According to PET-OMat-S (machine-learned potential), PdNiSi [P-62m, no. 189] (uniaxial [0001] strain of +1.5%) has a volume per atom of 13 Å3/atom. At the PET-OMat-S (machine-learned potential) level, Cu3NbSe3S [R3m] shows a volume per atom of 23 Å3/atom. At the Tersoff (force field) level, ordered Si0.125Ge0.875 [Pmm2, no. 25] ((001) biaxial strain, ε = +1%) shows a volume per atom of 23 Å3/atom. At the PET-OMat-S (machine-learned potential) level, GdRu4Ga8 [I4/mmm, no. 139] ((001) biaxial strain, ε = +1.5%) shows a volume per atom of 16 Å3/atom. Experimentally, Mg3P2 (Pn-3m) has a volume of 20.75 Å³/atom (diffraction). According to PBE+rVV10L, Mg3P2 [Pn-3m, no. 224] has a volume per atom of 22 Å3/atom. At the PET-OMat-S (machine-learned potential) level, Si3P4 [P63/m] shows a volume per atom of 22 Å3/atom. Measurements on CaCO3 (Ama2) at ambient pressure find a volume of 12.22 Å³/atom (diffraction). According to DFT-LDA, vaterite CaCO3 (Ama2 model) (under an applied pressure of 10 GPa) has a volume per atom of 10 Å3/atom. Measurements on SrO2 (I4/mmm) find a volume of 13.76 Å³/atom (diffraction). According to PBE+D3(BJ), SrO2 [I4/mmm] has a volume per atom of 14 Å3/atom. According to GGA-PBEsol, InGaPAs [R3m] (+1% biaxial strain in the (0001) plane) has a volume per atom of 24 Å3/atom. According to PET-OMat-S (machine-learned potential), Bi2TiAlO6 [I4/m, no. 87] (under an applied pressure of 12 GPa) has a volume per atom of 11 Å3/atom. According to PET-OMat-S (machine-learned potential), Cd6SSe2Te3 [C2/m] has a volume per atom of 26 Å3/atom. According to MACE-MPA-0 (machine-learned potential), ordered Hf0.5Ti0.5O2 [Pnc2, no. 30] ((001) biaxial strain, ε = +1.2%) has a volume per atom of 12 Å3/atom. At the GGA-PBEsol level, MgCuTe2 [P3m1] shows a volume per atom of 28 Å3/atom. According to GGA-PBEsol, NaLiNb2O6 [R3, no. 146] has a volume per atom of 11 Å3/atom. According to PET-OMat-S+D3(BJ) (machine-learned potential), ordered W0.25Mo0.75S2 [P-6m2, no. 187] (uniaxial [11-20] strain of -1.5%) has a volume per atom of 17 Å3/atom. In the lab, unstrained MgCu2 (Fd-3m) shows a volume of 14.42 Å³/atom (diffraction). At the WC level, MgCu2 [I4/mmm, no. 139] (uniaxial [100] strain of -3%) shows a volume per atom of 14 Å3/atom. According to MACE-MPA-0 (machine-learned potential), LiLa2TaO6 [P21/c, no. 14] has a volume per atom of 13 Å3/atom. According to PET-OMat-S (machine-learned potential), ZrNiSi2 [Pmn21] has a volume per atom of 14 Å3/atom. At the PET-OMat-S (machine-learned potential) level, WMn [R-3m, no. 166] (remark: not the ground state) shows a volume per atom of 14 Å3/atom. According to PET-MAD-S 1.6+D3(BJ) (machine-learned potential), InAlPAs [Pmm2, no. 25] ((001) biaxial strain, ε = -1.2%) has a volume per atom of 24 Å3/atom. According to GGA-PBE, Ba2LaIrO6 [R-3, no. 148] ((0001) biaxial strain, ε = -2.4%) has a volume per atom of 16 Å3/atom. According to GGA-PBE, PtIrSi [F-43m, no. 216] has a volume per atom of 15 Å3/atom. As measured, CoGa (Pm-3m) has a volume of 11.92 Å³/atom (diffraction). At the r²SCAN level, B2 CoGa [Pm-3m] shows a volume per atom of 11 Å3/atom. Measurements on Be2C (Fm-3m) find a volume of 6.77 Å³/atom (diffraction). According to DFT-LDA, antifluorite Be2C has a volume per atom of 6 Å3/atom. According to PET-MAD-S 1.6 (machine-learned potential), MgO2 [Pa-3] (-0.5% biaxial strain in the (110) plane) has a volume per atom of 9 Å3/atom. As measured, LiInSi2O6 (C2/c) has a volume of 11.19 Å³/atom (diffraction). According to MACE-MPA-0 (machine-learned potential), LiInSi2O6 [Pmm2, no. 25] has a volume per atom of 11 Å3/atom. According to rev-vdW-DF2, beta-Hg2MoO4 (uniaxial [001] strain of +1.6%) has a volume per atom of 18 Å3/atom. According to GGA-PBEsol, Mo2As2O [R-3m, no. 166] (uniaxial [0001] strain of +3%) has a volume per atom of 20 Å3/atom. In the lab, SbNbO4 (Pna21) shows a volume of 13.47 Å³/atom (diffraction). At the GGA-PBEsol level, SbNbO4 [Cmmm, no. 65] shows a volume per atom of 13 Å3/atom. According to GGA-PBE, KFe2As2 [I4/mmm] (-4.5% uniaxial strain along [110]) has a volume per atom of 20 Å3/atom. At the r2SCAN+D3(BJ) level, MgSn5O6 [P4mm] shows a volume per atom of 17 Å3/atom. Experimentally, CaSi2 (P-3m1) has a volume of 22.25 Å³/atom (diffraction). According to PET-MAD-S 1.6 (machine-learned potential), 6R-CaSi2 [R-3m] (started as R-3m (form 2)) has a volume per atom of 22 Å3/atom.